Simulation summary

Crystal & Symmetry & Theory & Result & experimental value \\
\hline
tetragonal AuAg$_{6}$Li(113) surface & P4/mmm & DFT (r2SCAN) & vacuum work function 4.14 eV & - \\
rhombohedral CuGeAsSe & R3m & r2SCAN, from the optical spectrum & free-carrier plasma energy 1.51 eV & - \\
orthorhombic Ti$_{3}$ON(103) surface & Imm2 & DFT (r2SCAN) & surface energy σ 1.60 J/m² & - \\
triclinic Te$_{3}$SeO$_{8}$ & P$\bar{1}$ & HSE06+D3 & average volume per atom 14.4 Å³/atom & volume = 14.64 Å³/atom (diffraction) \\
Sr4Ta2O9 & P-3c1 & hybrid DFT (HSE06) & computed minimum vertical gap between the valence and conduction bands 5.79 eV; computed energy gap including spin-orbit interaction 5.79 eV; mass density 6.21 g/cm³; signed distance to the hull of all other phases (positive above) 34 meV per atom & Sr4Ta2O9 (cubic): band gap = 4.81 eV (powder) \\
monoclinic GaIn$_{8}$Ag$_{3}$(130) surface & C2 & DFT-PBEsol & surface energy σ 0.68 J/m² & - \\
triclinic VAgP$_{2}$Se$_{6}$ & P1 & r2SCAN+rVV10 & E$_{form}$ -0.38 eV/atom & - \\
LiDy2TaO6 & P21/c & r2SCAN+rVV10 & mass density 8.72 g/cm³; signed distance to the hull of all other phases (positive above) 20 meV per atom & - \\